DFT results

cubic Ni2V4B (No. 227) was studied in GGA-PBE, where its V/N equals 11.9 Å3/atom.

Within GGA-PBEsol, hexagonal AgH (No. 186) is found to have a V/N of 10.8 Å3/atom.

cubic Al2PtTi (No. 225) (at 4.5 GPa) was studied in EAM (force field), where its V/N equals 15.9 Å3/atom.

Within GGA-PBEsol, hexagonal BaH2 (No. 194) is found to have a V/N of 16.4 Å3/atom. Measurements on BaH2 (Pnma) find a volume of 18.54 Å³/atom (diffraction).

Within GGA-PBEsol, trigonal ordered Cd0.5Zn0.5O (No. 156) (+1.5% biaxial strain in the (10-10) plane) is found to have a V/N of 14.1 Å3/atom.

monoclinic TiFeMnO5 (No. 8) was studied in r²SCAN, where its largest local spin magnetic moment μ_spin equals 3.735 μB.

Li4EuPr2Si4 (Immm) was studied in PBE+U, where its V/N equals 20.7 Å3/atom.

Within GGA-PBEsol, hexagonal Mg4As2Se (No. 187) (remark: without LO-TO splitting) is found to have a highest optical phonon frequency at Γ of 427 cm^-1.